ordered In0.25Al0.5Ga0.25P0.25As0.75 (Pm), +1.5% isotropic strain within the (001) plane / MS2 / volume: 24 Å³/atom
NbWS2Se2 (P3m1) / GFN1-xTB (tight binding) / volume: 17 Å³/atom
ordered W0.5Mo0.5SeTe (P3m1), pressurized to 3 GPa / optB88-vdW / volume: 23 Å³/atom
Y2Sc3N5 (C2/m), uniaxially strained by -0.8% along [100] / MACE-MPA-0 (machine-learned potential) / volume: 13 Å³/atom
T2-Mo5B2Si, pressurized to 2.5 GPa / GGA-PBEsol / volume: 12 Å³/atom [measured: Mo5B2Si (I4/mcm) at ambient pressure: volume 12.47 Å³/atom (diffraction)]
AgCu2In (F-43m) / r²SCAN / volume: 15 Å³/atom
cubic CsPbBr3 (Pm-3m) / PET-OMat-S (machine-learned potential) / volume: 43 Å³/atom [measured: volume 40.45 Å³/atom (diffraction)]
W2Mo3N5 (P-6m2), +1.6% biaxial strain in the (0001) plane / GGA-PBEsol / volume: 10 Å³/atom
Zr3TaC4 (Pm-3m) / r²SCAN / volume: 13 Å³/atom
Na2AgI3 (P-3m1) / GGA-PBEsol / volume: 31 Å³/atom
ordered Mg0.875Zn0.125O (P2/m), pressurized to 1.5 GPa / rigid-ion Morse (force field) / volume: 9 Å³/atom
ScSb3Se4Te2 (R3m) / PBE+D3(BJ) / volume: 27 Å³/atom